DFT results

Al4P2AsSb(010) slab [No. 8], 6.1-Å-thick slab / PBEsol / ionization energy 5.30 eV
Cu4OSe [P-43m] / PBE / birefringence (extraordinary less ordinary index) 0.000
AlFe [No. 221], neutral Al on the Fe site (AlFe), 32 atoms per supercell / revPBE / density of states within about 0.4 eV of the Fermi level 0.990 states/eV per atom / spin polarisation near the Fermi level -56.72 % / net spin moment of the cell 8.549 μB / largest spin moment on one atom 1.355 μB
rutile HfO2 [P42/mnm] / SevenNet-0 (machine-learned potential) / formation energy -3.57 eV/atom; vs measured: HfO2 (phase not stated): formation enthalpy -271.5 kcal/mol (298 K)
FePS3 [No. 12], two-dimensional (2D) nanosheet, 1 ML / rev-vdW-DF2 / mean distance to the nearest neighbour 2.134 Å / height between the outermost atoms 3.134 Å / lattice constant a 5.863 Å
Al3ScO6 [No. 164], neutral Sc vacancy defect (VSc), 40 atoms per supercell / SCAN / net spin moment of the cell 3 μB / largest spin moment on one atom 0.370 μB
ZnCdCa(010) slab [No. 46], 12.0-Å-thick slab / PBE / density of states within about 0.2 eV of the Fermi level 0.567 states/eV per atom
monoclinic ZrO2(010) slab, 5.2-Å-thick slab / HSE06@PBE / computed smallest direct gap 3.668 eV; vs measured: bulk ZrO2 (monoclinic, P21/c): smallest direct gap 5.3 eV (electron energy loss spectroscopy)
GaInSSe [No. 160], Cd-on-In substitution (CdIn), substituted fraction x = 1/7 / PET-OMat-S+D3(BJ) (machine-learned potential) / substitution energy 0.70 eV
PtPdNa4As4(100) slab [No. 12], 13.6-Å-thick slab / PBE / density of states within about 0.2 eV of the Fermi level 0.150 states/eV per atom
CuAl2-type CrSb2 [No. 140], Sn-on-Sb substitution (SnSb), substituted fraction x = 1/16 / PBE / lattice constant a 6.531 Å / lattice constant c 5.732 Å / mean distance from the doped site to its 5 nearest neighbours 2.888 Å / change in volume per atom -0.484 %
AlIn3P3Sb [No. 39] / LDA (remark: doubtful: it includes the strain energy of another functional's geometry) / formation energy -0.23 eV/atom